| Crystal | Space group | System | experimental value | Theory | Remark | K0 [GPa] |
|---|---|---|---|---|---|---|
| α-GeTe | R3m | - | bulk modulus 36.7 GPa (resonant ultrasound spectroscopy at room temperature) | DFT (PBEsol) | - | 44 |
| cubic Mo₂NbTi | Fm-3m | - | - | MACE-MPA-0 (machine-learned potential) | - | 182 |
| trigonal GaSc₂N₃ | P3m1 | keeping the In₂GaN₃ lattice | - | MACE-MPA-0 (machine-learned potential) | - | 93 |
| cubic Sr₃GeSe₄ | Pm-3m | - | - | revPBE | - | 40 |
| trigonal Zn₂CaPAs | P3m1 | - | - | MACE-MPA-0 (machine-learned potential) | - | 60 |
| CdTiCo6C2 | P4/mmm | - | - | DFT (PBEsol) | - | 251 |
| spinel hafnium(IV) nitride | - | - | Hf3N4 (cubic (c-Hf3N4), I-43d): bulk modulus 227 GPa | DFT (PBEsol) | - | 234 |
| tetragonal ordered Sn₀.₅Si₀.₅O₂ | I-4 | - | - | SevenNet-0 (machine-learned potential) | - | 18 |
| rock-salt ScN | Fm-3m | - | bulk modulus 221 GPa (powder, synchrotron XRD in a diamond anvil cell to 53.9 GPa) | AM05 | - | 209 |
| Na6BiSbO8 | P2 | - | - | SevenNet-0 (machine-learned potential) | - | 63 |
| cubic copper(I) chloride | F-43m | keeping the CuBr lattice | unstrained CuCl (sphalerite, F-43m): bulk modulus 39.3 GPa | DFT (LDA) | - | 34 |
| CrFePt2Cd2 | R3m | - | - | PET-OMat-S (machine-learned potential) | not the ground state | 91 |
| K2BiNbO6 | Fm-3m | - | - | DFT (PBE) | - | 131 |
| orthorhombic Sn₂PbSrO₆ | Pmm2 | - | - | MACE-MPA-0 (machine-learned potential) | - | 119 |
| diamond cubic Si | Fd-3m | - | bulk modulus 100 GPa (cubic) | rVV10 | - | 87 |
| paraguanajuatite (bismuth(III) selenide) | - | - | bulk modulus 53 GPa (rhombohedral tetradymite, 300 K, high-pressure powder XRD) | GFN1-xTB (tight binding) | - | 44 |
| CsCl-type LaZn | - | - | - | DFT (r2SCAN) | - | 49 |
| orthorhombic GeSi₅ | Imm2 | - | - | PET-OMat-S (machine-learned potential) | - | 83 |
| orthorhombic Ag₃Pt | Pnnm | - | - | PET-OMat-S (machine-learned potential) | - | 119 |
| Ba | Im-3m | - | bulk modulus 10.3 GPa (bcc, 298 K, annealed) | DFT (r2SCAN) | - | 9 |
| CdTe | Fm-3m | on the lattice of MnTe | unstrained CdTe (F-43m): bulk modulus 42.1 GPa | DFT (PBE) | - | 109 |
| monoclinic ordered In₀.₄Ga₀.₆P₀.₄As₀.₆ | Cm | - | - | MACE-MPA-0 (machine-learned potential) | - | 63 |
| monoclinic AlSc₂YN₄ | P2/m | - | - | PET-OMAD-S (machine-learned potential) | - | 192 |
| orthorhombic Zr₃Sn₃N₈ | Imm2 | - | - | MACE-MPA-0 (machine-learned potential) | - | 147 |
| rhombohedral ordered Zn₃P₁.₅As₀.₅ | R-3m | - | - | PET-MAD-S 1.6 (machine-learned potential) | - | 76 |
| trigonal Hg₃S₂Te | P3m1 | - | - | Stillinger-Weber (force field) | - | 56 |
| triclinic AlCd₂AgTe₄ | P1 | - | - | MACE-MPA-0 (machine-learned potential) | - | 34 |
| tetragonal Al₂BiScO₆ | P4/mmm | - | - | MACE-MPA-0 (machine-learned potential) | - | 194 |
| monoclinic PdPtGeSi | P2₁/m | - | - | PET-OMat-S (machine-learned potential) | - | 139 |
| MgSnN2 | R3m | - | - | MACE-MPA-0 (machine-learned potential) | - | 129 |
| monoclinic SnGe₂O₆ | C2 | - | - | TPSS | - | 25 |
| cubic AlCr₃N | Pm-3m | keeping the Cr₃GaN lattice | - | MACE-MPA-0 (machine-learned potential) | - | 236 |